{"formula": "TiWNiSi3", "sg": "Amm2", "xc": "BEEF-vdW", "cell volume per atom [Å^3/atom]": 14}
{"formula": "CI3F", "sg": "Pnma", "case": "at 6 GPa", "xc": "HSE06+D3", "cell volume per atom [Å^3/atom]": 25}
{"formula": "TiAu2Ag6", "sg": "C2/m", "xc": "MACE-MPA-0 (machine-learned potential)", "cell volume per atom [Å^3/atom]": 18}
{"formula": "Ga5H9", "sg": "I4mm", "case": "2 GPa", "xc": "r2SCAN+D4", "cell volume per atom [Å^3/atom]": 13}
{"formula": "bismuth iridate (Bi2Ir2O7)", "sg": "Fd-3m", "case": "-0.8% uniaxial deformation along [111]", "xc": "DFT (r2SCAN)", "cell volume per atom [Å^3/atom]": 13}
{"formula": "N-niobium(V) oxide", "sg": "C2/m", "xc": "DFT (PBEsol)", "cell volume per atom [Å^3/atom]": 14, "observed": "Nb2O5 (C2/c): volume = 11.91 Å³/atom (diffraction)"}
{"formula": "NbCo2", "sg": "P63/mmc", "case": "-1.5% uniaxial deformation along [0001]", "xc": "DFT (PBEsol)", "cell volume per atom [Å^3/atom]": 12, "observed": "unstrained NbCo2 (Fd-3m): volume = 12.95 Å³/atom (diffraction)"}
{"formula": "NaLaZr2O6", "sg": "R3", "case": "-0.75% uniaxial deformation along [1-100]", "xc": "DFT (PBEsol)", "cell volume per atom [Å^3/atom]": 13}
{"formula": "TiCoPtAl", "sg": "Pmma", "case": "+0.75% uniaxial deformation along [010]", "xc": "EAM (force field)", "cell volume per atom [Å^3/atom]": 15}
{"formula": "Hf2SnTe6", "sg": "C2/m", "xc": "r2SCAN+D3(BJ)", "cell volume per atom [Å^3/atom]": 32}
{"formula": "VPt", "sg": "P4/nmm", "xc": "r2SCAN-L", "cell volume per atom [Å^3/atom]": 15, "observed": "VPt (P4/mmm): volume = 14.08 Å³/atom (diffraction)"}
{"formula": "Sr2AuSn", "sg": "Amm2", "xc": "DFT (PBEsol)", "cell volume per atom [Å^3/atom]": 32}
{"formula": "C30H12O4", "sg": "P-1", "case": "8 GPa", "xc": "r2SCAN+D3(BJ)", "cell volume per atom [Å^3/atom]": 8, "observed": "C30H12O4 (P-1) at ambient pressure: volume = 9.88 Å³/atom (298 K, diffraction)"}
{"formula": "CBr2OS", "sg": "P21/c", "xc": "vdW-DF2", "cell volume per atom [Å^3/atom]": 25}
{"formula": "MnPd3Cu4", "sg": "Immm", "xc": "DFT (PBEsol)", "cell volume per atom [Å^3/atom]": 13}
{"formula": "Fe5Ga2Si", "sg": "I4/mmm", "xc": "MACE-MPA-0 (machine-learned potential)", "cell volume per atom [Å^3/atom]": 12}
{"formula": "Zr3AlC", "sg": "Pm-3m", "case": "-1% biaxial strain in the (001) plane", "xc": "N12", "cell volume per atom [Å^3/atom]": 18}
{"formula": "Y3Sc3C2", "sg": "C2/m", "case": "ordered, space group C2/m, 50% unlike pairs", "xc": "DFT (r2SCAN)", "cell volume per atom [Å^3/atom]": 23}
{"formula": "Sc2S", "sg": "P63mc", "xc": "MS0", "cell volume per atom [Å^3/atom]": 21}
{"formula": "MgGa2SnN4", "sg": "Pmm2", "xc": "DFT (r2SCAN)", "cell volume per atom [Å^3/atom]": 13}
{"formula": "zirconium molybdate (ZrMo2O8)", "sg": "P-3m1", "xc": "HSE06+D3", "cell volume per atom [Å^3/atom]": 16, "observed": "ZrMo2O8 (C2/c): volume = 13.00 Å³/atom (diffraction)"}
{"formula": "TaCu5", "sg": "P-62m", "xc": "PET-MAD-S 1.6 (machine-learned potential)", "cell volume per atom [Å^3/atom]": 13}
{"formula": "americium antimonide (AmSb)", "sg": "R-3m", "xc": "DFT (PBEsol)", "cell volume per atom [Å^3/atom]": 30, "observed": "AmSb (Fm-3m): volume = 30.37 Å³/atom (diffraction)"}
{"formula": "Y7LuC3N", "sg": "R3m", "case": "at 1.5 GPa", "xc": "PET-OMat-S (machine-learned potential)", "cell volume per atom [Å^3/atom]": 22}
{"formula": "CZGS (Cu2ZnGeS4)", "sg": "P-42m", "xc": "PET-OMAD-S (machine-learned potential)", "cell volume per atom [Å^3/atom]": 18}
{"formula": "NbV4Rh", "sg": "F-43m", "case": "+3% uniaxial deformation along [001]", "xc": "DFT (PBEsol)", "cell volume per atom [Å^3/atom]": 14}
{"formula": "Ta3C2", "sg": "Cmcm", "xc": "hybrid DFT (HSE06)", "cell volume per atom [Å^3/atom]": 12}
{"formula": "RaBi2O6", "sg": "P-31m", "xc": "PET-MAD-S 1.6 (machine-learned potential)", "cell volume per atom [Å^3/atom]": 18}
{"formula": "AuCuSnTe3", "sg": "P21/m", "xc": "PET-OMAD-S (machine-learned potential)", "cell volume per atom [Å^3/atom]": 25}
{"formula": "CaCrRh2", "sg": "P4/mmm", "xc": "OFR2", "cell volume per atom [Å^3/atom]": 16}
{"formula": "MgZn5S6", "sg": "C222", "xc": "PET-OMAD-S+D3(BJ) (machine-learned potential)", "cell volume per atom [Å^3/atom]": 19}
{"formula": "SrFe2Se6", "sg": "P-31m", "case": "at 1 GPa", "xc": "DFT (PBEsol)", "remark": "doubtful: the cells may differ in a second way, such as a distortion that only some of them made, so their differences needn't come from the stated change", "cell volume per atom [Å^3/atom]": 22}